Q: What does GGA-PBEsol give for NiAuO<sub>2</sub> (No. 115) (uniaxially strained by +3.6% along [110], zero transverse strain)?
A: The mean distance to the nearest neighbour is 2.001 Å, the shortest distance from Au to its first shell of neighbours is 2.161 Å and the longest distance from Au to its first shell of neighbours is 2.166 Å.

Q: What does GGA-PBEsol give for CrB<sub>2</sub> (No. 194)?
A: The volume is 8 Å³ per atom.
In the lab, CrB2 (P6/mmm) shows a volume of 7.82 Å³/atom (diffraction).

Q: What does rev-vdW-DF2 give for ZnSn3O4 (P4mm) (at 2 GPa)?
A: The change in volume is -6.864 %.

Task: estimate the rev-vdW-DF2 result for Ge<sub>2</sub>SbGaTe<sub>5</sub> (No. 156) ((0001) biaxial strain, ε = +0.75%).
Answer: volume 29 Å³ per atom

Task: estimate the SevenNet-0 (machine-learned potential) result for Ge<sub>2</sub>ScGa<sub>3</sub>S<sub>8</sub> (No. 21).
Answer: lowest optical phonon at the zone centre (negative if imaginary) -176.9 cm⁻¹

Q: What does r²SCAN give for GaAlB2N4 (P3m1) (at 8 GPa)?
A: The calculated smallest direct gap is 3.130 eV.

Task: estimate the r²SCAN result for Hf3WO8 (P-4m2).
Answer: density of states within about 0.4 eV of the Fermi level 0.307 states/eV per atom

Task: estimate the PET-MAD-S 1.6 (machine-learned potential) result for Ti<sub>2</sub>PbSrO<sub>6</sub> (No. 123) (ε_[001] = -2%, uniaxial).
Answer: volume 12 Å³ per atom

Task: estimate the GGA-PBE result for beta-Si<sub>3</sub>N<sub>4</sub> (ε_[0001] = -0.5%, uniaxial).
Answer: calculated band gap 4.4 eV
In experiments on unstrained Si3N4 (amorphous), the band gap is 5.0 eV (298 K).

Q: What does r²SCAN give for MnLi<sub>6</sub>Cl<sub>8</sub> (No. 225)?
A: The net magnetic moment is 0.3 μB per atom.

Task: estimate the MACE-MPA-0 (machine-learned potential) result for Ni<sub>2</sub>Co<sub>3</sub>Si<sub>10</sub> (No. 139) ((110) biaxial strain, ε = -2.4%).
Answer: energy relative to the unstrained cell 9.178 meV/atom and mean in-plane stress, positive in tension -4.736 GPa

Q: What does GGA-PBEsol give for GeSi<sub>3</sub>C<sub>3</sub>Sn (No. 160)?
A: The formation energy is 0.4 eV per atom.

Task: estimate the PET-OMat-S (machine-learned potential) result for anti-CdCl2-type Cs<sub>2</sub>O (pressure: 1 GPa).
Answer: volume 33 Å³ per atom
In the lab, Cs2O (R-3m) at ambient pressure shows a volume of 33.10 Å³/atom (diffraction).

Q: What does r²SCAN give for MnO<sub>2</sub> (No. 102) (ε_[110] = +0.5%, uniaxial)?
A: The net magnetic moment is 0.0 μB per atom.

Q: What does r2SCAN+rVV10 give for Sn<sub>4</sub>Si<sub>4</sub>C<sub>5</sub>Ge<sub>3</sub> (No. 156) ((10-10) biaxial strain, ε = +2.25%)?
A: The density of states within about 0.4 eV of the Fermi level is 0.132 states/eV per atom.

Q: What does r²SCAN give for TaHfC<sub>2</sub> (No. 6) (strained +1.5% in shear between [001] and [010])?
A: The density of states within about 0.4 eV of the Fermi level is 0.235 states/eV per atom, the energy relative to the unstrained cell is 1.966 meV/atom and the shear stress is 3.598 GPa.

Task: estimate the r²SCAN result for CuPb<sub>2</sub>TeO<sub>6</sub> (No. 87).
Answer: mean electron effective mass 1.59 electron masses

Task: estimate the GGA-PBEsol result for AuCoRb<sub>4</sub>C<sub>4</sub> (No. 164).
Answer: net magnetic moment 0.0 μB per atom

Q: What does PBE+D3(BJ) give for AlOCl (No. 59)?
A: The lowest optical phonon at the zone centre (negative if imaginary) is 121.3 cm⁻¹.

Task: estimate the GGA-PBEsol result for Cd<sub>2</sub>MgS<sub>2</sub>Se (No. 156) ((11-20) biaxial strain, ε = -0.8%) (remark: without LO-TO splitting).
Answer: highest zone-center phonon frequency 347 cm⁻¹

Q: What does GGA-PBEsol give for InRu<sub>6</sub>La<sub>2</sub>Si<sub>3</sub> (No. 25) (uniaxially strained by +3% along [001], zero transverse strain) (remark: doubtful)?
A: The energy relative to the unstrained cell is 7.532 meV/atom.

Task: estimate the GGA-PBEsol result for sinoite (Si<sub>2</sub>N<sub>2</sub>O) ((010) biaxial strain, ε = +1.2%).
Answer: mean electron effective mass 0.45 electron masses

Q: What does GGA-PBEsol give for ordered Zr<sub>0.5</sub>Hf<sub>0.5</sub>Si<sub>0.5</sub>Ge<sub>0.5</sub> (No. 6) (fixed ZrTiSiGe cell)?
A: The mean distance to the nearest neighbour is 2.566 Å and the mean distance from the Hf site to its 7 nearest neighbours is 2.717 Å.

Q: What does GGA-PBEsol give for Co<sub>3</sub>Rh<sub>3</sub>WTi (No. 115)?
A: The density of states within about 0.2 eV of the Fermi level is 0.812 states/eV per atom.

Q: What does PET-OMat-S (machine-learned potential) give for Cd3SSeTe (No. 107) (remark: without LO-TO splitting)?
A: The highest zone-center phonon frequency is 223 cm⁻¹.

Task: estimate the HSEsol result for wurtzite GaAs (P63mc).
Answer: calculated smallest direct gap 1.188 eV
In experiments on GaAs (cubic, F-43m), the band gap is 1.42 eV (direct).

Task: estimate the revPBE result for a sheet of BiPSeTe2.
Answer: calculated band gap 0.6 eV

Q: What does WC give for Ga<sub>3</sub>PtY (No. 119)?
A: The formation energy is -0.7 eV per atom.

Q: What does EAM (force field) give for Ag (No. 225)?
A: The shear modulus (Hill average) is 29.89 GPa, the Young's modulus (Hill average) is 81.84 GPa, the elastic constant C11 is 124.8 GPa, the elastic constant C12 is 93.85 GPa, the elastic constant C44 is 46.31 GPa and the Poisson's ratio (Hill average) is 0.369.
Measurements on it find a shear modulus of 28 GPa (single crystal), a Young's modulus of 80 GPa (fcc, 293 K), a C11 of 124 GPa (single crystal, 300 K), a C12 of 93.7 GPa (single crystal, 300 K, adiabatic), a C44 of 44.3 GPa (single crystal, 293 K, ultrasonic) and a Poisson's ratio of 0.38 (298 K).

Q: What does PBE+U give for LaLuNi2O6 (Imm2) (spins ferromagnetic)?
A: The density of states within about 0.2 eV of the Fermi level is 0.127 states/eV per atom, the spin polarisation near the Fermi level is 100 % and the largest spin moment on one atom is 1.379 μB.

Task: estimate the GGA-PBE result for BaSrCuO3 (C2/m) (C2/m order with 44% unlike pairs).
Answer: formation energy -2.0 eV per atom

Task: estimate the GGA-PBEsol result for ordered Mg<sub>0.25</sub>Cd<sub>0.25</sub>Zn<sub>0.5</sub>S (No. 156) (P3m1 ordering, 20% unlike pairs).
Answer: volume 21 Å³ per atom